r²SCAN, with independent particles predicts that Ba7In3O2 [Cmmm, No. 65] has a film's extinction coefficient k at 193 nm of 0.99 and a film's refractive index n at 193 nm of 0.93. HSE06, on the structure from r²SCANh, of the electrons alone, at long wavelengths predicts that Sc2MoO6 [P4_2/mnm, No. 136] has a refractive index in HSE06 of 2.247 and a birefringence in HSE06 of 0.090. r²SCAN predicts that a (001)-oriented Dy2RhGa3 surface [Cm, No. 8] has a surface energy of 1.2 J/m2. r²SCAN, of the electrons alone, at long wavelengths predicts that MgSc2O4 [Fd-3m, No. 227] has a birefringence of 0.000 and a refractive index of 1.927. r²SCAN predicts that Sr2Au3Sb [Fmmm, No. 69] has a net magnetic moment of 0.0 μB/atom. Boltzmann equation in r²SCAN predicts that NaGd4S5 [Immm] (remark: without scattering by electrons or spins; metallic, and in good metals electrons carry most of the heat; the lattice part leaves out scattering by electrons, so may be too high) has a ratio of the best direction's lattice thermal conductivity to the worst's at 300 K by the Boltzmann equation in r2SCAN of 2.46, a lattice thermal conductivity in its worst direction at 300 K by the Boltzmann equation in r2SCAN of 8.73 W/(m K) and a mean lattice thermal conductivity in r2SCAN at 300 K of 15.95 W/(m K). r²SCAN+U predicts that Sr2Mn(CO3)F5 [P2_1/c, No. 14] has a calculated band gap of 1.6 eV. DD-RSH-CAM with spin-orbit coupling gives InGa2P3 [Cc, No. 9] a calculated band gap of 2.2 eV. r²SCAN gives a (100)-oriented Sr3Sn5O12 surface [Ia-3d, No. 230] a surface energy of 0.5 J/m2. Eliashberg theory (on r²SCAN's linear response, with PBEsol's spin-orbit correction) predicts that Rh5Pt2 [C2/m, No. 12] (spin-orbit: if heavy) has a coherence length without defects in r2SCAN, with any correction for spin-orbit coupling of 615 nm and a product of λ and the phonons' mean square energy in r2SCAN, with any correction for spin-orbit coupling of 168 meV². As measured, GaSe (P-6m2) has a band gap of 1.98 eV (modulated reflectance at room temperature). HSE06 predicts that ε-GaSe has a calculated band gap of 1.8 eV. Meep, on r²SCAN predicts that KAl2Ge2 [I4/mmm, No. 139] has a contrast of the mask's dense lines of 92.7 % and a mask's difference in best focus between two pitches of 17.9 nm.